Calculated properties

orthorhombic F3 Mo1 (Pnma)
functional: DFT-r2SCAN
formation enthalpy: -2.6 eV atom⁻¹

monoclinic F3 Fe2 O5 V2 (Pm)
functional: r²SCAN+U
E_hull (compound itself excluded from the hull): 27 meV atom⁻¹

hexagonal B1 N1 (P6_3/mmc)
functional: DFT-PBE
total magnetic moment per atom: 0.0 μB/atom

rhombohedral Ba3 Ce1 Ni1 O6 (R-3c), compare: mixture
functional: LDA against the same mixture
LDA decomposition energy (compound minus competing-phase mixture): 75 meV atom⁻¹

triclinic B1 Be2 F2 Li1 O3 (P1)
functional: DFT-PBE
average volume per atom: 13 A^3/atom

rhombohedral Ag3 Bi2 K3 (R-3m)
functional: DFT-HSE06
calculated minimum direct band gap: 1.49 eV

GaSe3S3Br3 (C2/m)
functional: r²SCAN+D4
average volume per atom: 32 A^3/atom

hexagonal K2 Li1 P1 (P6_3/mmc)
functional: DFT-HSE06
calculated minimum direct band gap: 1.35 eV

monoclinic Cl4 Cr5 S3 (Cm)
functional: r²SCAN+rVV10
largest local moment: 3.43 Bohr magnetons
volume magnetization μ_0M: 0.00 T
modulus of the electron spin polarization P(E_F): 0.0 %
min(E_non-FM) − E_FM: -44 meV per magnetic atom

monoclinic Mn1 Na1 O6 Pd2 (C2/m)
functional: r²SCAN+U
remark: the magnetic order is undecided
largest local moment: 3.38 Bohr magnetons
volume magnetization μ_0M: 0.35 T
min(E_non-FM) − E_FM: 0.0 meV per magnetic atom

trigonal Al4 Ce3 Si6 (P-3m1)
functional: DFT-r2SCAN
remark: the magnetic order is undecided
total magnetic moment per atom: 0.2 μB/atom

orthorhombic Cd4 Rb1 Sb3 (Cmcm)
functional: r²SCAN+rVV10
ρ: 6.04 g/cc
E_hull (compound itself excluded from the hull): -6 meV atom⁻¹
cohesive energy: 2.07 eV atom⁻¹
density of states at the Fermi energy: 0.00 per eV per atom

orthorhombic Br7 K1 Mo2 (Cmcm)
functional: r²SCAN+rVV10
largest local moment: 1.73 Bohr magnetons
volume magnetization μ_0M: 0.00 T

tetragonal Fe1 Li1 N2 Na1 Sr1 (P-4n2)
functional: DFT-r2SCAN
average volume per atom: 17 A^3/atom

CrTi2VO8 (C2)
functional: DFT-r2SCAN
formation enthalpy: -2.9 eV atom⁻¹

cubic Cl2 Cu5 Fe3 S6 (I-43m), transition: Néel
functional: r²SCAN linear response
mean-field Néel temperature T_N from linear-response theory: 1216 K
Weiss constant θ from linear-response J_ij: -1046 K
linear-response magnon bandwidth W: 155 meV
magnon velocity v_m calculated by the linear-response method: 54.1 km/s

tetragonal As1 C1 Mn3 (I4/mcm)
functional: DFT-r2SCAN
ρ: 6.82 g/cc
cohesive energy: 4.22 eV atom⁻¹
density of states at the Fermi energy: 0.386 per eV per atom

rhombohedral Cs1 P3 Zn4 (R-3m)
functional: r²SCAN+rVV10
average volume per atom: 21 A^3/atom
expt.: Cs1 P3 Zn4 (P4/mmm): volume = 21.56 Å³/atom (200 K, diffraction)

spinel Fe2GeO4
functional: DFT-PBE
largest local moment: 3.41 Bohr magnetons
volume magnetization μ_0M: 1.24 T
modulus of the electron spin polarization P(E_F): 99 %
min(E_non-FM) − E_FM: 32 meV per magnetic atom
expt.: ordered moment = 4.05 μB (for Fe, 1.8 K, neutron powder diffraction)

triclinic Al(OH)F2·H2O (P-1)
functional: r²SCAN+rVV10
ρ: 2.47 g/cc
E_hull (compound itself excluded from the hull): 58 meV atom⁻¹
cohesive energy: 4.50 eV atom⁻¹

TiNiZn (I4mm)
functional: DFT-r2SCAN
formation enthalpy: -0.3 eV atom⁻¹

Eu3SnI2 (P-3m1)
functional: r²SCAN+rVV10
largest local moment: 7.00 Bohr magnetons
volume magnetization μ_0M: 0.00 T
modulus of the electron spin polarization P(E_F): 0.0 %
min(E_non-FM) − E_FM: -16 meV per magnetic atom

hexagonal B4 Re1 Ti1 (P6_3mc)
functional: DFT-PBE
average volume per atom: 9 A^3/atom

trigonal La1 O6 Os1 Tc1 (P312)
functional: r²SCAN+rVV10
average volume per atom: 14 A^3/atom

hexagonal Pb1 Th1 (P6_3/mmc)
functional: DFT-r2SCAN
formation enthalpy: -0.4 eV atom⁻¹

CuMnF4 (P-1)
functional: DFT-r2SCAN
total magnetic moment per atom: 0.7 μB/atom

monoclinic H1 Na1 S1 (P2_1/m)
functional: DFT-PBE
average volume per atom: 18 A^3/atom

tetragonal Co1 Ga5 Lu1 (P4/mmm)
functional: DFT-PBEsol
total magnetic moment per atom: 0.0 μB/atom

Cs2CoPdF6 (Fm-3m), transition: Curie
functional: r²SCAN linear response
Weiss constant θ from linear-response J_ij: -499 K
linear-response magnon bandwidth W: 157 meV
spin-wave stiffness D from linear response: 1734 meV Å²

Li4MoAs3 (C2/m)
functional: DFT-r2SCAN
formation enthalpy: -0.6 eV atom⁻¹

triclinic Cl1 Cu1 Te1 (P1)
functional: DFT-r2SCAN
ρ: 4.10 g/cc
E_hull (compound itself excluded from the hull): 58 meV atom⁻¹
cohesive energy: 2.88 eV atom⁻¹
density of states at the Fermi energy: 0.04 per eV per atom

monoclinic Co1 O1 Tl8 (C2/m)
functional: DFT-r2SCAN
total magnetic moment per atom: 0.0 μB/atom